Computed values

In experiments on unstrained Pd3In (I4/mmm), a = 4.1, c = 7.476 Å.
Task: estimate the DFT (r2SCAN) result for TiAl3-type Pd3In ((110) plane strained biaxially by +1%).
Answer: lattice parameter a 4.122 Å, unit-cell edge length c 7.597 Å, theoretical density 11.17 g cm⁻³, ⟨d_NN⟩ 2.802 Å, minimum first-shell distance around Pd 2.802 Å and maximum distance from Pd to its first-shell neighbors 2.945 Å

Task: estimate the HSE06+D3 result for TiClI3 (P63mc) (at 6 GPa).
Answer: lattice parameter a 7.628 Å, unit-cell edge length c 6.086 Å, theoretical density 5.026 g cm⁻³, ⟨d_NN⟩ 2.352 Å, minimum first-shell distance around Cl 2.159 Å and maximum distance from Cl to its first-shell neighbors 2.159 Å

Q: What does DFT (r2SCAN) give for ordered Ge0.125Si0.875 (P-43m, No. 215) (+2.4% [111] uniaxial strain)?
A: The lattice parameter a is 5.495 Å, the theoretical density is 2.695 g cm⁻³, the ⟨d_NN⟩ is 2.368 Å, the minimum first-shell distance around Si is 2.363 Å, the maximum distance from Si to its first-shell neighbors is 2.426 Å and the average transverse strain is -0.372 %.

Q: What does DFT (r2SCAN) give for LiCaZn4Ga2Al2 (C222, No. 21) (remark: doubtful: the k-mesh, or the interpolation on it, may be too coarse)?
A: The lattice parameter a is 5.637 Å and the unit-cell edge length c is 5.564 Å.

In the lab, unstrained CdN6 (phase not stated) shows a density of 3.24 g/cm³ (orthorhombic).
Q: What does DFT (r2SCAN) give for the cadmium nitride CdN6 (C2, No. 5) (-2.4% [100] uniaxial strain)?
A: The lattice parameter a is 13.61 Å, the lattice parameter b is 5.423 Å, the unit-cell edge length c is 5.438 Å, the theoretical density is 3.314 g cm⁻³, the ⟨d_NN⟩ is 1.313 Å and the minimum first-shell distance around N is 1.143 Å.

Q: What does DFT (r2SCAN) give for ordered MgS0.5Te0.5 (R3m, No. 160)?
A: The lattice parameter a is 4.269 Å, the unit-cell edge length c is 21.10 Å, the theoretical density is 3.115 g cm⁻³ and the ⟨d_NN⟩ is 2.539 Å.

Measurements on NaAlO2 (R-3m) find a = 2.868, c = 15.88 Å (α-NaFeO2 type) and a density of 3.61 g/cm³ (α-NaFeO2 type, high-pressure form, synthesised at 110 kbar and 900 C).
Q: What does DFT (r2SCAN) give for α-NaAlO2 (R-3m)?
A: The lattice parameter a is 2.863 Å, the unit-cell edge length c is 15.81 Å, the theoretical density is 3.639 g cm⁻³, the ⟨d_NN⟩ is 2.030 Å and the average distance from Na to its 6 nearest neighbors is 2.325 Å.

Task: estimate the r²SCAN+D3(BJ) result for HfZrSe3Te (P3m1, No. 156) (-0.75% [1-100] uniaxial strain).
Answer: lattice parameter a 3.792 Å, unit-cell edge length c 12.75 Å, theoretical density 6.603 g cm⁻³, ⟨d_NN⟩ 2.706 Å, minimum first-shell distance around Se 2.662 Å and maximum distance from Se to its first-shell neighbors 2.682 Å

Q: What does DFT (r2SCAN) give for the cadmium zinc selenide Cd2ZnSe3 (Cm, No. 8)?
A: The lattice parameter a is 7.299 Å, the lattice parameter b is 4.217 Å, the unit-cell edge length c is 10.43 Å, the theoretical density is 5.455 g cm⁻³, the ⟨d_NN⟩ is 2.552 Å and the average distance from Cd to its 4 nearest neighbors is 2.631 Å.

Task: estimate the rVV10 result for MoGaOCl4 (C2, No. 5).
Answer: lattice parameter a 11.91 Å, lattice parameter b 4.005 Å, unit-cell edge length c 7.099 Å, theoretical density 3.345 g cm⁻³, ⟨d_NN⟩ 2.276 Å and angle β between the conventional lattice vectors a and c 108.5 deg

Task: estimate the hybrid DFT (HSE06) result for the barium bismuth oxide Ba5Bi2O2 (P4/mmm, No. 123).
Answer: lattice parameter a 5.386 Å, unit-cell edge length c 10.64 Å, theoretical density 6.113 g cm⁻³, ⟨d_NN⟩ 2.883 Å and average distance from Ba to its 2 nearest neighbors 2.692 Å

Task: estimate the DFT (r2SCAN) result for Cd3STe2 (Imm2).
Answer: lattice parameter a 4.481 Å, lattice parameter b 13.46 Å, unit-cell edge length c 6.293 Å, theoretical density 5.465 g cm⁻³ and ⟨d_NN⟩ 2.648 Å

In experiments on CuAl2 (θ, I4/mcm), the density is 4.36 g/cm³.
Q: What does DFT (r2SCAN) give for fluorite-type CuAl2 (Fm-3m, No. 225)?
A: The lattice parameter a is 5.735 Å, the theoretical density is 4.138 g cm⁻³, the ⟨d_NN⟩ is 2.483 Å and the average distance from Cu to its 8 nearest neighbors is 2.483 Å.

Q: What does DFT-PBEsol give for the cadmium mercury zinc telluride Cd2HgZnTe4 (P-4m2, No. 115)?
A: The lattice parameter a is 4.519 Å, the unit-cell edge length c is 12.80 Å, the theoretical density is 6.360 g cm⁻³ and the ⟨d_NN⟩ is 2.750 Å.

Q: What does r²SCAN+D3(BJ) give for As2SSe2 (C2/m, No. 12)?
A: The lattice parameter a is 6.429 Å, the lattice parameter b is 3.708 Å, the unit-cell edge length c is 9.489 Å, the theoretical density is 5.122 g cm⁻³, the ⟨d_NN⟩ is 2.615 Å and the average distance from As to its 6 nearest neighbors is 2.646 Å.

Task: estimate the hybrid DFT (HSE06) result for the cesium rubidium strontium arsenide CsRbSr2As2 (P4mm, No. 99).
Answer: lattice parameter a 5.475 Å, unit-cell edge length c 8.167 Å, theoretical density 3.686 g cm⁻³ and ⟨d_NN⟩ 3.265 Å

Task: estimate the DFT-PBEsol result for ordered GeS0.5Te0.5 (Cm, No. 8) ((100) plane strained biaxially by +1%).
Answer: lattice parameter a 7.082 Å, lattice parameter b 4.020 Å, unit-cell edge length c 6.867 Å, theoretical density 5.503 g cm⁻³, ⟨d_NN⟩ 2.596 Å and minimum first-shell distance around Ge 2.492 Å

Task: estimate the DFT (r2SCAN) result for the sodium tantalum bismuth oxide Na2TaBiO6 (R3, No. 146).
Answer: lattice parameter a 5.572 Å, unit-cell edge length c 13.82 Å, theoretical density 7.133 g cm⁻³, ⟨d_NN⟩ 2.057 Å, minimum first-shell distance around O 1.964 Å and maximum distance from O to its first-shell neighbors 2.334 Å

When unstrained MnGa2Se4 (defect chalcopyrite, I-4) is measured, a = 5.677, c = 10.761 Å.
Task: estimate the hybrid DFT (HSE06) result for defect chalcopyrite MnGa2Se4 ((001) plane strained biaxially by -1.2%).
Answer: lattice parameter a 5.679 Å, unit-cell edge length c 10.99 Å, theoretical density 4.782 g cm⁻³, ⟨d_NN⟩ 2.441 Å, minimum first-shell distance around Se 2.421 Å and maximum distance from Se to its first-shell neighbors 2.560 Å

Experiment gives GeTe (R3m) at ambient pressure a density of 6.2 g/cm³. Experiment gives GeTe (rhombohedral, R3m) at ambient pressure a = 4.164, c = 10.69 Å (298 K, hexagonal axes).
Task: estimate the DFT (r2SCAN) result for α-GeTe (at a pressure of 0.5 GPa).
Answer: lattice parameter a 4.177 Å, unit-cell edge length c 10.93 Å, theoretical density 6.041 g cm⁻³, ⟨d_NN⟩ 2.812 Å, minimum first-shell distance around Te 2.812 Å and maximum distance from Te to its first-shell neighbors 3.262 Å

Q: What does DFT-PBEsol give for the barium magnesium germanide Ba2Mg3Ge (R-3m, No. 166)?
A: The lattice parameter a is 6.117 Å, the unit-cell edge length c is 15.98 Å, the theoretical density is 4.043 g cm⁻³ and the ⟨d_NN⟩ is 3.252 Å.

Q: What does DFT (r2SCAN) give for WPtAg (P4/nmm) (+1.2% biaxial strain in the (001) plane)?
A: The lattice parameter a is 2.822 Å, the unit-cell edge length c is 12.21 Å, the theoretical density is 16.63 g cm⁻³, the ⟨d_NN⟩ is 2.748 Å, the minimum first-shell distance around Pt is 2.711 Å and the maximum distance from Pt to its first-shell neighbors is 2.925 Å.

Experiment gives NbS2 (phase not stated) a density of 4.4 g/cm³.
Q: What does r²SCAN+D3(BJ) give for NbS2 (R-3m)?
A: The lattice parameter a is 3.370 Å, the unit-cell edge length c is 18.11 Å, the theoretical density is 4.392 g cm⁻³, the ⟨d_NN⟩ is 2.473 Å, the minimum first-shell distance around Nb is 2.473 Å and the maximum distance from Nb to its first-shell neighbors is 2.473 Å.

Q: What does DFT (r2SCAN) give for BaMgPH (P6_3mc, No. 186) ((0001) plane strained biaxially by -2%)?
A: The lattice parameter a is 4.320 Å, the unit-cell edge length c is 11.15 Å, the theoretical density is 3.567 g cm⁻³, the ⟨d_NN⟩ is 2.256 Å, the minimum first-shell distance around H is 1.895 Å and the maximum distance from H to its first-shell neighbors is 1.895 Å.